Formula, Symmetry, System, Functional, Remark, Result, experimental value
Mn2GeSe4, "I-42m, tetragonal", -, PBEsol, doubtful, direction-averaged hole mass m_h (harmonic mean) 1.301 m₀, -
CaLiGa3, "I-4m2, tetragonal", -4.5% strain applied along the [100] axis, r2SCAN, -, lattice constant c 11.19 Å; calculated density 4.487 g/cm3; average nearest-neighbour interatomic distance 2.653 Å; shortest bond length from Ga to its first coordination sphere 2.496 Å; longest Ga–X distance (X = first-shell neighbor) 2.601 Å; average strain perpendicular to the loading direction 1.251 %, -
Ti2Ni7, C2/m, -, SevenNet-l3i5 (machine-learned potential), -, volume per atom 12 A^3/atom, -
Au2CuSn, Fm-3m, -, PBEsol, without LO-TO splitting, top zone-centre optical mode 129 cm-1, -
Pd2In, C2/m, -, HSE06, -, calculated E_gap 0.0 eV, -
C2H6Hg, "P21/c, monoclinic", with the lattice vectors of C2H6Zn, GLLB-SC, doubtful, direction-averaged hole mass m_h (harmonic mean) 1.481 m₀, -
Nb8Ni, Fmmm, at 4 GPa, r2SCAN, -, volume per atom 17 A^3/atom, -
TlAsP2S6, "P21, monoclinic", -, HSE06, -, calculated density 3.255 g/cm3; average nearest-neighbour interatomic distance 2.153 Å; lattice parameter a 6.723 Å; cell length b 8.093 Å; lattice constant c 10.06 Å; angle β between the conventional lattice vectors a and c 95.94 deg, -
SrAuSn2Ge, "I4mm, tetragonal", -, PBEsol, -, E_f -0.5 eV per atom, -
Sb2CrO2S3, "I4/mmm, tetragonal", ferromagnetic (001) planes stacked antiferromagnetically, r2SCAN, -, net spin moment 0.0 μ_B/atom, -
bismuth tantalate, "I41/amd, tetragonal", -, HSE06, -, volume per atom 16 A^3/atom, BiTaO4 (Pnna): volume 13.72 Å³/atom (diffraction)
SnSi6C3Ge4, "Cm, monoclinic", +0.75% strain applied along the [100] axis, PBEsol, -, volume per atom 16 A^3/atom, -
WAs2, C2/m, -, HSE06, -, mean density of states in a window of roughly ±0.2 eV centred on E_F 0.305 states/eV per atom, -
Ir3Ni2Cu, "P3m1, trigonal", -, r2SCAN, doubtful: it includes the strain energy of another functional's geometry, E_f 0.1 eV per atom, -
AlN, F-43m, +4.5% shear strain between [110] and [001], DD-RSH-CAM, -, calculated E_gap 5.3 eV, "unstrained AlN (zinc blende, F-43m): band gap 5.34 eV (indirect)"
Nb3Ru5Co4, "Pmmm, orthorhombic", -, MACE-MPA-0 (machine-learned potential), -, bulk modulus K 246 GPa, -
TaPt4Al5, P4/mmm, -, PBEsol, -, E_f -0.8 eV per atom, -
Pd2AuCuSn4, "P-3m1, trigonal", -, HSE06, -, bulk modulus K 100 GPa, -
CaMgPb2P4, "I-42m, tetragonal", -, HSE06, -, calculated E_gap 0.4 eV, -
La2RhPdB2N2, C2, -, PBEsol, doubtful: it relaxed to a cell whose proportions differ from the given one's by over 8%, volume per atom 14 A^3/atom, -
AgCuCoSn, "Pmmm, orthorhombic", -, r2SCAN, -, mean density of states in a window of roughly ±0.2 eV centred on E_F 0.632 states/eV per atom; Fermi velocity averaged over the Fermi surface 3.828 10⁵ m/s, -
Mg2Sc3MnS8, "R-3m, rhombohedral", under 1 GPa pressure, PBEsol, -, lattice parameter a 7.398 Å; lattice constant c 17.95 Å; calculated density 2.898 g/cm3; average nearest-neighbour interatomic distance 2.441 Å; shortest bond length from Sc to its first coordination sphere 2.533 Å; longest Sc–X distance (X = first-shell neighbor) 2.553 Å, -
In5AlP5As, "P3m1, trigonal", -, RS-DDH, -, calculated minimum vertical band gap 1.067 eV, -
Pt6PbAl, "P4/mmm, tetragonal", -, PET-OMat-S (machine-learned potential), without LO-TO splitting, top zone-centre optical mode 238 cm-1, -
NbRhAu, "I4mm, tetragonal", -, WC, -, mean density of states in a window of roughly ±0.2 eV centred on E_F 0.654 states/eV per atom; Fermi velocity averaged over the Fermi surface 3.411 10⁵ m/s, -
MgB4, Pnma, +2.4% biaxial strain in the (100) plane, PBEsol, -, direction-averaged hole mass m_h (harmonic mean) 0.366 m₀; ΔE vs. the undeformed cell 10.56 meV per atom; average in-plane stress (tensile positive) 7.891 GPa, -
Sr3SnS4, Pm-3m, -, PET-MAD-S 1.6 (machine-learned potential), without LO-TO splitting, top zone-centre optical mode 220 cm-1, -
Y3Tl, Pm-3m, -0.75% biaxial strain in the (111) plane, PBEsol, -, volume per atom 27 A^3/atom, -
URuGa5, P4/mmm, "+2.4% uniaxial strain along [001], other dimensions held", PET-OMat-S (machine-learned potential), -, ΔE vs. the undeformed cell 4.845 meV per atom; applied uniaxial stress (σ > 0 for tension) 3.395 GPa, -
Ag3InP2O8, C2/m, +3% biaxial strain in the (001) plane, AK13, -, CBM effective mass 0.47 m₀, -
Sr4As2ClBr, "P-1, triclinic", P-1-ordered, PBEsol, doubtful: it relaxed to a cell whose proportions differ from the given one's by over 8%, volume per atom 31 A^3/atom, -
WO3, P4/nmm, +2.25% shear strain between [001] and [100], PBEsol, -, ΔE vs. the undeformed cell 1.311 meV per atom; shear stress σ_s 1.349 GPa, -